Q: What does HISS give for Nb$_3$Mn$_2$Pd in P4/mmm, #123?
A: The calculated bandgap is 0.0 eV.

Q: What does PET-OMat-S (machine-learned potential) give for Mo$_2$B$_3$ in Imm2, #44?
A: The ΔE$_f$ is -0.4 eV per atom.

Task: estimate the GW (G₀W₀@PBE) result for SrNbNO$_2$ in P4mm, #99 (shear strain of +1.5% between the [100] and [001] directions).
Answer: calculated minimum direct band gap 3.261 eV
Experiment gives unstrained SrNbNO2 (perovskite, I4/mcm) a band gap of 1.8 eV (powder, UV-vis diffuse reflectance spectroscopy).

Q: What does r²SCAN+D3(BJ) give for C6H4ClNO2 in P1 (at 2 GPa)?
A: The longest N–neighbour distance in the first coordination sphere is 1.337 Å and the volumetric strain is -10.01 %.

Q: What does DFT-LDA give for YLuH$_4$S$_4$Cl$_2$ in Pm, #6 (remark: doubtful: it includes the strain energy of another functional's geometry)?
A: The enthalpy of mixing ΔH$_{mix}$ from the P21/m end members LuH$_2$S$_2$Cl and YH$_2$S$_2$Cl is 0.827 meV atom⁻¹.

Q: What does GGA-PBEsol give for Mg4ZnCdS6 in C2/m (at 15 GPa) (remark: without LO-TO splitting)?
A: The top zone-centre optical mode is 432 cm⁻¹.

Task: estimate the r²SCAN result for orthorhombic YInO$_3$ ((001) plane strained biaxially by +1.5%).
Answer: cell volume per atom 13 A^3/atom
When unstrained YInO3 (P63cm) is measured, the volume is 13.86 Å³/atom (diffraction).

Q: What does TASK give for LiCuAl$_2$SeTe$_3$ in P1, #1?
A: The electron band mass is 0.29 m0.

Task: estimate the DD-r²SCANH result for In3Al2P4Sb in Imm2 (-1.6% uniaxial strain along [100]).
Answer: calculated minimum direct band gap 1.432 eV

Task: estimate the HSE result for Be5Co in F-43m.
Answer: calculated bandgap 0.0 eV

Q: What does HSE give for In$_2$C$_3$N$_6$ in C2/m, #12 ([100] axis strained uniaxially by -3%)?
A: The longest C–neighbour distance in the first coordination sphere is 1.279 Å.

Task: estimate the r²SCAN result for ScPtP in P$\bar{6}$m2, #187.
Answer: ΔE$_f$ -1.4 eV per atom

Q: What does vdW-DF3-opt2 give for 3R-Ta$_2$CS$_2$ in R$\bar{3}$m, #166?
A: The ΔE$_f$ is -1.1 eV per atom.

Q: What does MS-PBEl give for Mn3Si in Pm-3n (remark: doubtful)?
A: The ΔE$_f$ is -0.1 eV per atom.
In the lab, Mn3Si (Fm-3m) shows a formation enthalpy of -114 kJ/mol (298 K).

Q: What does GGA-PBEsol give for Ca4As2BrI in R-3m (+4.5% shear strain between [11-20] and [1-100])?
A: The calculated bandgap is 1.2 eV.

Task: estimate the r²SCAN result for SrPdZnGa$_2$ in I$\bar{4}$m2, #119.
Answer: volumetric mass density 6.553 g cm⁻³, average distance from each atom to its closest neighbor 2.709 Å, a-axis lattice constant 4.502 Å, unit-cell parameter c 9.972 Å and average nearest-neighbor distance at the 4-coordinate Pd site 2.546 Å